1. K3RbAu2Sb2 (space group Pm): DFT (r2SCAN) volume 34.9 A^3/atom
2. MgScNO (space group P4/mmm, No. 123): LAK volume 10.8 A^3/atom
3. HgSc2Se2Te2 (space group C2, No. 5): DFT-LDA volume 30.5 A^3/atom
4. titanium germanide (Ti2Ge) (space group P4/nmm, No. 129): hybrid DFT (HSE06) volume 16.1 A^3/atom
5. V3Zn6Al2Ga (space group C2/m): PET-OMAD-S (machine-learned potential) volume 13.6 A^3/atom
6. intermetallic VWTiRu (space group F-43m, No. 216): DFT (PBEsol) volume 14.2 A^3/atom
7. intermetallic VIr (space group Pm-3m, No. 221): MS1 volume 14.0 A^3/atom; vs measured: VIr (P4/mmm): volume 13.79 Å³/atom (diffraction)
8. intermetallic Mg2AuNi (space group P4/mmm, No. 123): DFT (r2SCAN) volume 15.6 A^3/atom
9. ScBi3S6 (space group R-3): DFT (PBEsol) volume 25.6 A^3/atom
10. SrCaPb2TeSeS2 (space group Pm): r2SCAN-L volume 29.1 A^3/atom
11. Au3Cu (space group Pm-3m): HISS volume 16.2 A^3/atom; vs measured: volume 15.76 Å³/atom (diffraction)
12. magnesium zinc telluride (MgZnTe2) (space group P-4m2, No. 115), -0.75% (001) biaxial strain: DFT-LDA volume 29.9 A^3/atom
13. Ca6Se4S (space group C2, No. 5): hybrid DFT (HSE06) volume 27.5 A^3/atom
14. Co2Al2SiGe (space group Imma, No. 74): DFT (r2SCAN) volume 13.6 A^3/atom
15. intermetallic Rh3Ru (space group Pm-3m, No. 221): OFR2 volume 13.5 A^3/atom
16. CdZn5S4Te2 (space group P3m1): Stillinger-Weber (force field) volume 23.5 A^3/atom